Computed values

At the RPBE level, TiN (+2% [111] uniaxial strain, lateral dimensions fixed) shows a DOS within ~0.2 eV of EF of 0.458 states/eV per atom, a mean carrier speed at the Fermi energy of 6.561 10⁵ m/s, a direction-averaged Drude plasma frequency of 7.345 eV, an in-plane Drude plasma frequency of 7.412 eV, a c-axis Drude plasma frequency of 7.208 eV and a product of resistivity and electron mean free path, averaged over directions of 6.231 10⁻¹⁶ Ω m². Measurements on unstrained TiN (Fm-3m) find a plasma energy of 7 eV.
According to r2SCAN, δ-NbH2 has a DOS within ~0.2 eV of EF of 0.318 states/eV per atom, a mean carrier speed at the Fermi energy of 5.661 10⁵ m/s, a direction-averaged Drude plasma frequency of 6.053 eV and a product of resistivity and electron mean free path, averaged over directions of 8.185 10⁻¹⁶ Ω m².
At the r2SCAN level, WSiC2 (P-4m2, tetragonal) shows a DOS within ~0.2 eV of EF of 0.445 states/eV per atom.
According to r2SCAN, LiAg (Pm-3m, cubic) (same cell size and shape as MgAg) has a DOS within ~0.2 eV of EF of 0.281 states/eV per atom, a direction-averaged Drude plasma frequency of 7.022 eV and a product of resistivity and electron mean free path, averaged over directions of 11.48 10⁻¹⁶ Ω m².
According to PBE, rock-salt ScAs (-1.2% biaxial strain parallel to (001)) has a DOS within ~0.2 eV of EF of 0.135 states/eV per atom, a direction-averaged Drude plasma frequency of 3.206 eV, an in-plane Drude plasma frequency of 3.227 eV, a c-axis Drude plasma frequency of 3.163 eV, a product of resistivity and electron mean free path, averaged over directions of 36.07 10⁻¹⁶ Ω m² and a (ρλ)_ab of 35.60 10⁻¹⁶ Ω m².
According to PBE, CuAl (P3m1, trigonal) has a DOS within ~0.2 eV of EF of 0.288 states/eV per atom and a mean carrier speed at the Fermi energy of 8.182 10⁵ m/s.
According to WC, Cu3Au-type Ag3Au (same cell size and shape as Ag3In) (remark: doubtful) has a DOS within ~0.2 eV of EF of 0.320 states/eV per atom.
According to LDA, MAX-phase Ti2CGa has a DOS within ~0.2 eV of EF of 0.341 states/eV per atom.
According to r2SCAN, Ag (-1% biaxial strain parallel to (001)) has a DOS within ~0.2 eV of EF of 0.257 states/eV per atom, a mean carrier speed at the Fermi energy of 14.72 10⁵ m/s, a direction-averaged Drude plasma frequency of 9.372 eV, an in-plane Drude plasma frequency of 9.371 eV, a c-axis Drude plasma frequency of 9.374 eV and a product of resistivity and electron mean free path, averaged over directions of 8.441 10⁻¹⁶ Ω m². In the lab, unstrained Ag (Fm-3m) shows a plasma energy of 9.1 eV (Drude, interband term separate), a plasma energy of 9.2 eV (Drude fit with constant interband permittivity) and a plasma energy of 9.2 eV (optical constants).
At the PBE level, ZrTa2C3 (Immm) shows a DOS within ~0.2 eV of EF of 0.295 states/eV per atom.
According to WC, AuGa2 (Fm-3m, cubic) (same cell size and shape as PtGa2) has a DOS within ~0.2 eV of EF of 0.278 states/eV per atom, a mean carrier speed at the Fermi energy of 11.73 10⁵ m/s, an elastic stiffness constant C11 of 134.8 GPa and an elastic stiffness constant C12 of 118.5 GPa.
At the r2SCAN level, rock-salt YS (Fm-3m, cubic) (uniaxial strain ε = -1% along [110]) shows a DOS within ~0.2 eV of EF of 0.441 states/eV per atom, a mean carrier speed at the Fermi energy of 8.966 10⁵ m/s, a direction-averaged Drude plasma frequency of 6.905 eV, a product of resistivity and electron mean free path, averaged over directions of 9.926 10⁻¹⁶ Ω m², a strain energy of 0.457 meV atom⁻¹ and a uniaxial normal stress (compression negative) of -0.758 GPa.
At the PBEsol level, VWCP (R3m) shows a DOS within ~0.2 eV of EF of 0.507 states/eV per atom, a mean carrier speed at the Fermi energy of 3.520 10⁵ m/s, an isotropic shear modulus μ (Hill approximation) of 111.9 GPa, a Hill-averaged Young's modulus of 290.9 GPa, an elastic stiffness constant C11 of 395.3 GPa and an elastic stiffness constant C12 of 129.7 GPa.
At the LDA (VWN) level, NaAg2 (Fd-3m) (+1.5% biaxial strain in the (001) plane) shows a DOS within ~0.2 eV of EF of 0.274 states/eV per atom.
According to PBEsol, α-Ga (uniaxial strain ε = +1% along [100]) has a DOS within ~0.2 eV of EF of 0.227 states/eV per atom, a mean carrier speed at the Fermi energy of 7.859 10⁵ m/s, a direction-averaged Drude plasma frequency of 6.386 eV and a product of resistivity and electron mean free path, averaged over directions of 14.41 10⁻¹⁶ Ω m².
At the PBEsol+SOC level, AuAg2Sb (P-3m1) shows a DOS within ~0.2 eV of EF of 0.331 states/eV per atom and a mean carrier speed at the Fermi energy of 9.669 10⁵ m/s.
At the PBEsol level, LaCo2B2 (I4/mmm) (+3% uniaxial strain along [001], other dimensions held) shows a DOS within ~0.2 eV of EF of 0.449 states/eV per atom, a direction-averaged Drude plasma frequency of 3.827 eV, an in-plane Drude plasma frequency of 3.588 eV, a c-axis Drude plasma frequency of 4.264 eV, a product of resistivity and electron mean free path, averaged over directions of 13.89 10⁻¹⁶ Ω m² and a (ρλ)_ab of 15.50 10⁻¹⁶ Ω m².
According to LDA (VWN), NiCuGa (P3m1, trigonal) has a DOS within ~0.2 eV of EF of 0.551 states/eV per atom and a mean carrier speed at the Fermi energy of 4.840 10⁵ m/s.
According to LDA, LaZn (Pm-3m, cubic) has a DOS within ~0.2 eV of EF of 0.975 states/eV per atom and a mean carrier speed at the Fermi energy of 4.531 10⁵ m/s.
At the r2SCAN level, TiAgPt2 (P-6m2, hexagonal) shows a DOS within ~0.2 eV of EF of 0.750 states/eV per atom, a mean carrier speed at the Fermi energy of 4.674 10⁵ m/s, an isotropic shear modulus μ (Hill approximation) of 45.44 GPa, a Hill-averaged Young's modulus of 124.9 GPa, an elastic stiffness constant C11 of 238.5 GPa and an elastic stiffness constant C12 of 132.3 GPa.
At the PBE level, InCu (P4/nmm, tetragonal) shows a DOS within ~0.2 eV of EF of 0.380 states/eV per atom and a mean carrier speed at the Fermi energy of 11.12 10⁵ m/s.
At the PBEsol level, WTiC (I-4m2, tetragonal) shows a DOS within ~0.2 eV of EF of 0.554 states/eV per atom.
According to PBEsol, δ′-NbN (P63/mmc) (+1% biaxial strain in the (0001) plane) has a DOS within ~0.2 eV of EF of 0.217 states/eV per atom, a mean carrier speed at the Fermi energy of 4.763 10⁵ m/s, a direction-averaged Drude plasma frequency of 3.602 eV, an in-plane Drude plasma frequency of 3.356 eV, a c-axis Drude plasma frequency of 4.049 eV and a product of resistivity and electron mean free path, averaged over directions of 19.54 10⁻¹⁶ Ω m². In the lab, NbN (Fm-3m) shows a plasma energy of 9.15 eV (film, Drude-Lorentz fit to a published dielectric function) and a plasma energy of 8.89 eV (film, Drude-Lorentz fit to a published dielectric function).
At the RPBE level, RhTe (P63/mmc) shows a DOS within ~0.2 eV of EF of 0.707 states/eV per atom.